DFT results

formula & symmetry & case & theory & remark & result & lab value \\
\hline
Ru₂CaPbO₆ & I4̄2m & - & SCAN & - & mean density of states in a window of roughly ±0.2 eV centred on EF 0.461 states/eV per atom; spin polarization ratio near the Fermi energy -50.87 %; largest atomic spin magnetic moment 1.231 Bohr magnetons & - \\
TaTiSiGe & Pmmm & -4.5% biaxial strain in the (001) plane & DFT-LDA & doubtful: the average over energy may be far from the value at the Fermi level itself, and can even change the other way & mean density of states in a window of roughly ±0.2 eV centred on EF 0.541 states/eV per atom & - \\
Fe₃VN & Pm3̄m & - & DFT-LDA & doubtful & mean density of states in a window of roughly ±0.2 eV centred on EF 1.269 states/eV per atom; spin polarization ratio near the Fermi energy 0.59 %; largest atomic spin magnetic moment 0.821 Bohr magnetons & - \\
zirconium trialuminide & Pm3̄m & on the lattice of RhAl3 & GGA-PBE & - & mean density of states in a window of roughly ±0.2 eV centred on EF 0.384 states/eV per atom; average vF 7.953 10⁵ m/s; direction-averaged Drude plasma frequency 7.119 eV; mean ρ0 × λ over crystal directions 9.009 10⁻¹⁶ Ω m² & - \\
PtPdNi2Si4 & Pm & +0.75% uniaxial strain along [010] & GGA-PBE & - & mean density of states in a window of roughly ±0.2 eV centred on EF 0.268 states/eV per atom; ΔE vs. the undeformed cell 0.284 meV atom⁻¹; uniaxial stress (tension positive) 0.816 GPa & - \\
PbBi5 & P-62m & at 6 GPa & GGA-PBEsol & doubtful & mean density of states in a window of roughly ±0.2 eV centred on EF 0.520 states/eV per atom & - \\
TaWS4 & P-6m2 & -0.8% uniaxial strain along [11-20] & optB88-vdW & - & mean density of states in a window of roughly ±0.2 eV centred on EF 0.395 states/eV per atom; ΔE vs. the undeformed cell 0.832 meV atom⁻¹; uniaxial stress (tension positive) -1.699 GPa & - \\
SnNiAu₂ & F4̄3m & - & GGA-PBEsol & - & mean density of states in a window of roughly ±0.2 eV centred on EF 0.535 states/eV per atom; average vF 6.515 10⁵ m/s & - \\
RuO2 & P42/mnm & - & GGA-PBE & - & mean density of states in a window of roughly ±0.2 eV centred on EF 0.560 states/eV per atom & - \\
potarite (HgPd) & - & +4.5% biaxial strain in the (001) plane, other dimensions held & GGA-PBE & - & mean density of states in a window of roughly ±0.2 eV centred on EF 0.383 states/eV per atom; average vF 7.426 10⁵ m/s; ΔE vs. the undeformed cell 47.11 meV atom⁻¹; mean in-plane stress (negative in compression) 8.127 GPa & - \\
SnZrSe₄ & C2/m & - & DFT-LDA & doubtful & mean density of states in a window of roughly ±0.2 eV centred on EF 0.280 states/eV per atom & - \\
Pb₂Cu₂Th & P4/nmm & on the lattice of ThCu2Sn2 & r2SCAN+SOC & - & mean density of states in a window of roughly ±0.2 eV centred on EF 0.218 states/eV per atom & - \\
Mn₂LaSi₂ & I4/mmm & +3% uniaxial strain along [110] & GGA-PBE & - & mean density of states in a window of roughly ±0.2 eV centred on EF 0.616 states/eV per atom; spin polarization ratio near the Fermi energy -21.17 %; largest atomic spin magnetic moment 1.947 Bohr magnetons; ΔE vs. the undeformed cell 8.731 meV atom⁻¹; uniaxial stress (tension positive) 5.438 GPa & unstrained Mn2LaSi2 (I4/mmm): ordered moment = 2.4 μB (for Mn, 2 K, neutron diffraction) \\
Hg₃PbSeTe₃ & P4/mmm & - & SCAN & - & mean density of states in a window of roughly ±0.2 eV centred on EF 0.465 states/eV per atom & - \\
CoIrAl2 & Fm-3m & on the lattice of LiIrAl2 & GGA-PBEsol & - & mean density of states in a window of roughly ±0.2 eV centred on EF 0.451 states/eV per atom; average vF 3.266 10⁵ m/s; largest atomic spin magnetic moment 0.010 Bohr magnetons & - \\
Heusler Ni₂MnGe & - & +3% uniaxial strain along [001], other dimensions held & optB88-vdW & - & mean density of states in a window of roughly ±0.2 eV centred on EF 0.693 states/eV per atom; average vF 3.897 10⁵ m/s; spin polarization ratio near the Fermi energy -25.40 %; largest atomic spin magnetic moment 3.327 Bohr magnetons & - \\